Calculated properties

We ran LAK on LiO3Os [R-3c] (biaxially strained by -0.75% in the (0001) plane) and found that its DOS near E_F (about ±0.2 eV) is 0.539 states/eV per atom, its ΔE vs. the undeformed cell is 1.252 meV per atom and its average in-plane stress (σ_xx + σ_yy)/2 (tensile > 0) is -2.304 GPa.

When CrMnSi2 [Pmn2_1] (cell parameters taken from TiMnSi2) is calculated with DFT (PBEsol) (remark: doubtful), the DOS near E_F (about ±0.2 eV) is 0.602 states/eV per atom and the electron spin polarization in an energy window around E_F is -36.90 %.

When γ′-Fe4C [Pm-3m] is calculated with DFT (PBE), the DOS near E_F (about ±0.2 eV) is 0.988 states/eV per atom, the electron spin polarization in an energy window around E_F is -73.38 % and the largest single-site spin moment (m_max) is 3.007 μB.

When rock-salt NTi [Fm-3m] (-1.5% axial strain in the [001] direction) is calculated with r2SCAN meta-GGA, the DOS near E_F (about ±0.2 eV) is 0.382 states/eV per atom and the ⟨v_F⟩ is 7.743 10⁵ m/s.

We ran SCAN on In3AlN2Sb2 [Cmm2] and found that its DOS near E_F (about ±0.2 eV) is 0.254 states/eV per atom.

When BiINb [P3m1] is calculated with r2SCAN meta-GGA, the DOS near E_F (about ±0.2 eV) is 1.019 states/eV per atom and the ⟨v_F⟩ is 2.891 10⁵ m/s.

We ran DFT (PBE) on delta-NV and found that its DOS near E_F (about ±0.2 eV) is 0.861 states/eV per atom, its ⟨v_F⟩ is 4.359 10⁵ m/s, its G_VRH is 163.5 GPa, its Hill-averaged Young's modulus is 418.4 GPa, its elastic stiffness coefficient c11 is 619.5 GPa and its elastic stiffness coefficient c12 is 164.7 GPa. In experiments on NV (Fm-3m), the shear modulus is 159 GPa (isotropic average) and the Young's modulus is 380 GPa (cubic, 298 K). In experiments on NV (cubic, Fm-3m), the C11 is 537 GPa (epitaxial single-crystal film on MgO(001), 2.6 um thick, SAW velocity directional variation) and the C12 is 121 GPa (epitaxial single-crystal film on MgO(001), 1.2 um thick, SAW velocity directional variation).

We ran DFT (PBE) on CuCo2Ni [Pmm2] (+1.12% shear strain between [100] and [001]) and found that its DOS near E_F (about ±0.2 eV) is 1.064 states/eV per atom, its ⟨v_F⟩ is 2.614 10⁵ m/s, its electron spin polarization in an energy window around E_F is -70.89 %, its largest single-site spin moment (m_max) is 1.805 μB and its ΔE vs. the undeformed cell is 0.295 meV per atom.

We ran SCAN on CHfTi [R3m] and found that its DOS near E_F (about ±0.2 eV) is 0.612 states/eV per atom and its ⟨v_F⟩ is 3.259 10⁵ m/s.

When SnGe [P2/c] is calculated with TPSS, the DOS near E_F (about ±0.2 eV) is 0.434 states/eV per atom and the ⟨v_F⟩ is 10.81 10⁵ m/s.

We ran DFT (PBE) on AlPt3Zn2 [P4/mmm] (remark: doubtful: the k-mesh, or the interpolation on it, may be too coarse) and found that its DOS near E_F (about ±0.2 eV) is 0.236 states/eV per atom.

We ran rSCAN on ordered Ta0.75Nb0.25Al [I4/mmm] and found that its DOS near E_F (about ±0.2 eV) is 0.387 states/eV per atom.

We ran AM05 on Fe2Ni5Pt [P4/mmm] and found that its DOS near E_F (about ±0.2 eV) is 0.815 states/eV per atom, its electron spin polarization in an energy window around E_F is -60.86 % and its largest single-site spin moment (m_max) is 2.915 μB.

We ran vdW-DF-C09 on AgCuSe [P4/nmm] (+1.5% axial strain in the [110] direction) (remark: doubtful) and found that its DOS near E_F (about ±0.2 eV) is 0.083 states/eV per atom.

We ran WC on layered perovskite MoO4Sr2 and found that its DOS near E_F (about ±0.2 eV) is 0.356 states/eV per atom.

When rutile MoO2 [P4_2/mnm] (-2% axial strain in the [110] direction) is calculated with DFT (PBE), the DOS near E_F (about ±0.2 eV) is 0.284 states/eV per atom, the electron spin polarization in an energy window around E_F is 65.98 %, the largest single-site spin moment (m_max) is 1.124 μB, the ΔE vs. the undeformed cell is 5.813 meV per atom and the uniaxial stress (tension positive) is -7.928 GPa.

When BFe [Pnma] is calculated with RPBE, the DOS near E_F (about ±0.2 eV) is 0.766 states/eV per atom, the electron spin polarization in an energy window around E_F is -74.54 % and the largest single-site spin moment (m_max) is 1.207 μB. Measurements on it find an ordered moment of 1.1 μB (for Fe, 4 K, magnetisation).

We ran LDA (VWN) on CN3Nb2Ta2 [P4/mmm] (at 8 gigapascals) and found that its DOS near E_F (about ±0.2 eV) is 0.466 states/eV per atom.

When VSSe [P63mc] (on the lattice of SnSSe) is calculated with PBE+D3(BJ), the DOS near E_F (about ±0.2 eV) is 1.258 states/eV per atom, the electron spin polarization in an energy window around E_F is 86.72 % and the largest single-site spin moment (m_max) is 1.375 μB.

We ran rSCAN on Cd2Pb2SSe2Te [P4/mmm] and found that its DOS near E_F (about ±0.2 eV) is 0.148 states/eV per atom.

When K2PbIF6 [Fm-3m] is calculated with r2SCAN meta-GGA, the DOS near E_F (about ±0.2 eV) is 0.884 states/eV per atom.

We ran r²SCAN+D3(BJ) on ordered Cu3Al0.5Ga0.5 [Pmm2] and found that its DOS near E_F (about ±0.2 eV) is 0.296 states/eV per atom.

When HfTi2VSi4 [Pmm2] is calculated with WC, the DOS near E_F (about ±0.2 eV) is 0.560 states/eV per atom.

When AgAu3In2 [C2/m] (at 4 gigapascals) is calculated with r2SCAN meta-GGA, the DOS near E_F (about ±0.2 eV) is 0.263 states/eV per atom.